Simulation summary

trigonal Bi8Pt4PdNi3 (P-3m1, No. 164) | DFT-PBEsol | density of states within about 0.4 eV of the Fermi level: 0.538 states/eV per atom | energy of mixing from NiPtBi2 and PdPtBi2 in the P-3m1 structure: 7.464 meV/atom
monoclinic VNbO5 (P21/m, No. 11) | r²SCAN+D3(BJ) | hole mass (harmonic mean over directions): 2.131 m_e
chalcopyrite ZnGeP2 (I-42d), Nb substituting for Zn, 1 in 8 | DFT-PBEsol | largest spin moment on one atom: 0.409 μB
InMnGaF6 (P312), (11-20) surface, 8.1 Å film | hybrid DFT (HSE06) | mean distance to the nearest neighbour: 1.950 Å | distance between the film's outermost nuclei: 7.740 Å | shortest distance between two atoms: 1.787 Å
VNi (P4/mmm), (110) surface, 7.0 Å film | DFT-PBEsol | density of states within about 0.2 eV of the Fermi level: 1.530 states/eV per atom
rock-salt KBr (Fm-3m), (001) surface, 16.4 Å film | DFT-PBEsol | electron affinity: 1.64 eV [lab value: KBr (Fm-3m): electron affinity 0.9 eV (published photoelectric threshold minus luminescence-excitation gap)]
monoclinic IrLa4Se2S (P2/m, No. 10), neutral Ir monovacancy (VIr), 32-site supercell, all Δμ = 0 relative to the elemental phases | r²SCAN+D3(BJ)-ATM | formation energy: 2.00 eV
monoclinic Sn2VS5Se (Cm, No. 8) | HSE06+D3(BJ) | magnetic moment: 0.11 μB/atom
D022 Pt3V (I4/mmm, No. 139), Au substituting for Pt (Au_Pt) (site 1 of 2), 1 in every 24 substituted | BEEF-vdW | density of states within about 0.4 eV of the Fermi level: 0.903 states/eV per atom | spin polarisation near the Fermi level: 27.44 % | net spin moment of the cell: 5.582 μB | largest spin moment on one atom: 0.839 μB
monoclinic Nb2FeS6 (C2/m, No. 12), 2D form, 1 monolayer | hybrid DFT (HSE06) (remark: doubtful: the cells may be in different spin or electronic states, so their differences needn't come from the stated change) | work function: 5.80 eV
monoclinic PtLa2Si2 (C2/m, No. 12), neutral Pt monovacancy (VPt), supercell of 30 atoms | DFT (r2SCAN) | mean outward shift of the defect site's first shell of neighbours: 0.103 Å | largest shift of a host atom: 0.141 Å
monoclinic Sn3Ge5Si4 (Cm, No. 8), Sb substituting for Sn (SbSn) (next to 3 Ge and 1 Sn), 1 in every 9 substituted | SevenNet-0 (machine-learned potential) | substitution energy: 0.08 eV
tetragonal Ti5Te4 (I4/m, No. 87), (110) surface plane, d_slab = 7.1 Å | DFT (r2SCAN) | density of states within about 0.2 eV of the Fermi level: 0.729 states/eV per atom
rhombohedral AlGa6As7 (R3, No. 146), neutral As monovacancy (VAs) (site 3 of 3), supercell of 42 atoms | DFT (r2SCAN) | calculated gap between filled and empty levels: 0.000 eV
tetragonal WTaGeSi3 (P4mm, No. 99), Zr substituting for W (ZrW), 1 in every 4 substituted | DFT (r2SCAN) | lattice constant a: 3.290 Å | lattice constant c: 8.159 Å | mean distance from the doped site to its 10 nearest neighbours: 2.745 Å | change in volume per atom: 2.589 %
orthorhombic ReLi5N4 (Pmmn, No. 59), (010) surface plane, d_slab = 10.0 Å | hybrid DFT (HSE06) | electron affinity: 1.37 eV
KCuFCl2 (I4/mcm) | DFT (r2SCAN) | density of states within about 0.4 eV of the Fermi level: 0.239 states/eV per atom
GeSiC (Cm), B substituting for C (site 1 of 2), 1 in 12 | rev-vdW-DF2 | density of states within about 0.4 eV of the Fermi level: 0.101 states/eV per atom
orthorhombic Sn3Pd6Sr3As2P (Fmm2, No. 42) | DFT-PBEsol | volume: 20.9 Å³/atom
trigonal CaSrSi (P31m, No. 157), neutral Sr-on-Ca antisite (SrCa), 27-site supercell, all Δμ = 0 relative to the elemental phases | GAM (remark: doubtful: it includes the strain energy of another functional's geometry) | formation energy: 0.39 eV
Mg2CdZn4O7 (R3m), neutral Zn vacancy (site 3 of 4), 42-atom cell | DFT-PBEsol (remark: doubtful: the moment doesn't fit the electron count, so bands are partly filled on this k-mesh) | net spin moment of the cell: 1.75 μB | largest spin moment on one atom: 0.316 μB
Pd7CuAs2 (I4/mmm) | DFT (r2SCAN) | formation energy: -0.28 eV/atom
LiN3 (C2/m), Na substituting for Li, 1 in 12 | DFT (r2SCAN) | lattice constant a: 5.605 Å | lattice constant b: 3.322 Å | lattice constant c: 4.886 Å | mean distance from the doped site to its 6 nearest neighbours: 2.395 Å | change in volume per atom: 2.626 %
Cd4HgZnTe6 (Cm), neutral Zn-on-Cd antisite (site 2 of 4), 36-atom cell, from the pure elements | PET-OMat-S+D3(BJ) (machine-learned potential) | formation energy: 0.01 eV
tetragonal Y2CaAs2 (P4/mbm, No. 127), (101) surface plane, d_slab = 10.5 Å | DFT (r2SCAN) | surface energy: 1.28 J/m2
LaBiO4 (C2/c) | DFT-PBEsol (remark: without LO-TO splitting) | highest zone-center phonon: 605 cm-1
monoclinic ordered Cs0.5Rb0.5SbS2 (C2, No. 5), (100) surface plane, d_slab = 15.8 Å | DFT (r2SCAN) | ionization potential: 4.36 eV
tetragonal AlZnPt2Co2Hf2 (P-4m2, No. 115), Cu substituting for Zn (CuZn), 1 in every 4 substituted | DFT (r2SCAN) (remark: doubtful) | net spin moment of the cell: 11 μB
chalcopyrite zinc tin arsenide, Pb substituting for Zn (PbZn), 1 in every 8 substituted | DFT-PBEsol (remark: doubtful) | substitution energy: 1.68 eV
cubic Cr4MoNb (F-43m, No. 216) | DFT (r2SCAN) | density of states within about 0.4 eV of the Fermi level: 1.204 states/eV per atom
tetragonal ordered Ta0.6Nb0.4 (I4/mmm, No. 139), neutral Nb-on-Ta antisite (NbTa) (next to 8 Nb), Nb-rich limit, 25-atom supercell | r²SCAN+SOC (remark: doubtful: it includes the strain energy of another functional's geometry) | formation energy: -0.04 eV
monoclinic Zn2SrK2S4 (C2/m, No. 12), (010) surface plane, d_slab = 6.0 Å | DFT (r2SCAN) | electron affinity: 0.68 eV